How well do first-principles methods describe Fe3(PO4)2 (P21/c)?

### Volume
| source | value | notes |
|---|---|---|
| experiment | 11.52 Å³/atom | 60 K, diffraction |
| experiment | 11.48 Å³/atom | 10 K, diffraction |
| r2SCAN+U | 12.95 Å³/atom | calculated |
| HSE06 | 13.06 Å³/atom | calculated |

### Density
| source | value | notes |
|---|---|---|
| experiment | 3.94 g/cm³ | sarcopside, calculated from X-ray cell |
| HSE06 | 3.5 g/cm³ | calculated |
| r2SCAN+U | 3.53 g/cm³ | calculated |